Simulation summary

With HSE06, we obtain for a (100) film of FeRh2Ge (about 8 Å thick (on the ordered crystal's own axes)) a workfunction of 4.48 eV.

With PBEsol, we obtain for the neutral O vacancy (4-fold site) in BaMg2As2O8 (space group R-3, No. 148) (supercell of 52 atoms) a calculated largest spacing between adjacent energy levels near the Fermi level of 3.046 eV and a calculated occupied-unoccupied gap of 3.046 eV.

Calculations on Zn3HgS4 (space group P63mc) with HSE12s yield a calculated E_gap of 2.55 eV.

Calculations on a neutral O interstitial in ordered Hf0.4Zr0.4Ti0.2Se2 (space group P3m1, No. 156) (supercell of 45 atoms) with r2SCAN+D3(BJ) yield a maximum displacement of a host atom from its unrelaxed position of 2.548 Å.

Calculations on scandium aluminate perovskite (100) (thickness t = 7.8 Å) with HSE06 yield a mean nearest-neighbour (NN) spacing of 1.880 Å, a film thickness t from the outermost nuclear positions of 6.891 Å and a shortest interatomic distance of 1.800 Å.

With optB86b-vdW, we obtain for NbNiSn (110) (space group F-43m, No. 216) (thickness t = 12.6 Å) a workfunction of 4.69 eV.

With LDA, we obtain for ordered PbS0.4Se0.2Te0.4 (010) (space group Imm2, No. 44) (thickness t = 6.2 Å) an EA of 3.49 eV.

With EAM (force field), we obtain for Mg2Pd5Ag2Au3 (space group C2/m, No. 12) an atomic volume of 16.5 Å3/atom.

With r2SCAN, we obtain for Te at the Sb position (site 1 of 3) in ordered AlP0.25As0.375Sb0.375 (space group Cm, No. 8) (1 out of 12) a lattice parameter a of 26.86 Å, a unit-cell parameter b of 4.114 Å, a lattice parameter c of 7.116 Å, an average nearest-neighbor distance at the 4-coordinate dopant site of 2.704 Å and a per-atom volume change ΔV/V0 of -0.181 %.

With r2SCAN+D3(BJ), we obtain for V substituting for Nb (site 1 of 2) in NbSe2 (space group P63/mmc) (1 in 12) a DOS near EF (about ±0.4 eV) of 0.453 states/eV per atom, a spin polarisation of the electronic states near the Fermi level of -26.64 %, a net spin magnetisation per cell of 3.35 Bohr magnetons and a largest on-site spin moment of 1.654 Bohr magnetons.

Experimentally, AlGa2N3 (alloy, P63mc) has a band gap of 4.09 eV (film, photoluminescence peak). With PBEsol, we obtain for the (100) surface of AlGa2N3 (space group Cmc21) (9.5 Å film) a calculated Eg (direct) of 2.267 eV.

With rVV10, we obtain for Ge14SbSe20 (space group R-3, No. 148) a DOS near EF (about ±0.4 eV) of 0.476 states/eV per atom.

With DD-RSH-CAM, we obtain for the neutral O vacancy (site 1 of 7) in strontium pyrovanadate (space group P-1, No. 2) (supercell of 44 atoms) a calculated largest spacing between adjacent energy levels near the Fermi level of 5.053 eV, a calculated occupied-unoccupied gap of 5.053 eV, a net spin magnetisation per cell of 2 Bohr magnetons and a largest on-site spin moment of 0.800 Bohr magnetons.

With vdW-DF2, we obtain for the neutral Y vacancy (17-fold site) in Y3Zn9Al2 (space group C2/m, No. 12) (supercell of 28 atoms) a DOS near EF (about ±0.4 eV) of 0.520 states/eV per atom.

Calculations on the (101) surface of MoRh3Zn2 (space group P4/mmm) (5.4 Å film) with PBEsol yield a workfunction of 4.29 eV.

Calculations on a (101) film of NbIr (about 9 Å thick, with V for the outermost Nb) with HSE06 yield a net magnetic moment μ of 0.46 μB/atom.